First-principles data

Task: estimate the AM05 result for InAl3PAs3 [Pmm2].
Answer: computed widest gap near the Fermi level 1.244 eV and computed gap between filled and empty levels 1.244 eV

Task: estimate the GW (G0W0@r²SCAN) result for CdZn3S3Te [R3m].
Answer: computed widest gap near the Fermi level 1.898 eV and computed gap between filled and empty levels 1.898 eV

Q: What does r²SCAN+D3(BJ)-ATM give for a neutral Ga antisite on the Al site in indium gallium aluminum arsenide (InGa2AlAs4) [I-4] (supercell size: 32 atoms)?
A: The computed widest gap near the Fermi level is 1.047 eV and the computed gap between filled and empty levels is 1.047 eV.

Task: estimate the GW (G0W0@r²SCAN) result for Ge-site Co in α-GeSe (1 out of 16).
Answer: computed widest gap near the Fermi level 1.364 eV and computed gap between filled and empty levels 1.364 eV
Experimentally, undoped GeSe (Pnma) has a band gap of 1.08 eV (powder, optical reflectance).

Task: estimate the HSE06 hybrid DFT result for a neutral vacancy on the Br sublattice in Ag3BrI2 [Cm] (supercell size: 30 atoms).
Answer: computed widest gap near the Fermi level 2.836 eV and computed gap between filled and empty levels 0.000 eV

Q: What does GW (G0W0@r²SCAN) give for a neutral vacancy on the F sublattice in Cs2HfF4Cl2 [C2/m] (supercell size: 36 atoms)?
A: The computed widest gap near the Fermi level is 5.027 eV and the computed gap between filled and empty levels is 3.008 eV.

Q: What does PBEsol+U+SOC give for Ti substituting for As (3-fold site) in As2Se3 [C2/m] (1 in 12) (remark: doubtful: the moment doesn't fit the electron count, so bands are partly filled on this k-mesh)?
A: The computed widest gap near the Fermi level is 0.662 eV and the computed gap between filled and empty levels is 0.000 eV.
Experimentally, undoped As2Se3 (amorphous) has an optical gap of 1.8 eV (approximate).

Q: What does r2SCAN meta-GGA give for Sc-site Cd in perovskite LaScO3 (1 out of 8)?
A: The computed widest gap near the Fermi level is 4.000 eV and the computed gap between filled and empty levels is 0.000 eV.
Experimentally, undoped LaScO3 (Pnma) has a band gap of 6.0 eV (onset of optical conductivity).